Compound; Symmetry; Case; Method; Remark; Result; expt.
Hf2Pd; I4/mmm; -; r²SCAN; -; V/N 19.3 A^3/atom; volume 19.48 Å³/atom (diffraction)
tetragonal TiCo4Ga3; I4/mmm; (0 0 1) face; r²SCAN; -; electron work function 4.42 eV; -
orthorhombic Mg2FeO4; Cmmm; temperature: 300, mass of: Fe, mass: 24.3; Boltzmann equation in r2SCAN+U, with Fe's mass set to 24.3; without scattering by spins; "orientation-averaged phonon thermal conductivity at 300 K from the Boltzmann transport equation using r²SCAN+U and a modified mass for one element 22.39 W/(m K); lattice thermal conductivity along the most conductive direction at 300 K from the Boltzmann transport equation (r2SCAN+U, atomic mass of one element changed) 36.19 W/(m K); r2SCAN+U BTE phonon thermal conductivity κph in the direction of poorest heat conduction at 300 K, with one element's atomic mass changed 14.85 W/(m K); ratio of κph in the most conductive direction to that in the least conductive at 300 K with one element assigned a different mass (BTE, r2SCAN with Hubbard U) 2.44; directionally averaged lattice thermal conductivity of the isotopically pure crystal at 300 K from the Boltzmann transport equation using r²SCAN+U, with an altered atomic mass for one element 23.40 W/(m K); a-axis lattice thermal conductivity at 300 K (BTE, r2SCAN+U, atomic mass of one element modified) 16.13 W/(m K)"; -
MoFe2 Laves phase; P6_3/mmc; -; r²SCAN; -; total magnetic moment per atom 1.79 μB per atom; -
orthorhombic Nd3CuO; Cmcm; -; r²SCAN; -; formation energy per atom -1.26 eV/atom; -
tetragonal Sr2CoOsO6; -; -; r²SCAN; -; formation energy per atom -2.11 eV/atom; -
tetragonal La2Ni4ZnGe3; P4mm; -; r²SCAN; -; V/N 17.4 A^3/atom; -
monoclinic HfSe3 (hafnium triselenide); P2_1/m; -; r2SCAN+rVV10; -; "theoretical density 7.30 g/cc; decomposition energy (negative if stable) -14 meV per atom; atomisation energy per atom 4.87 eV/atom"; -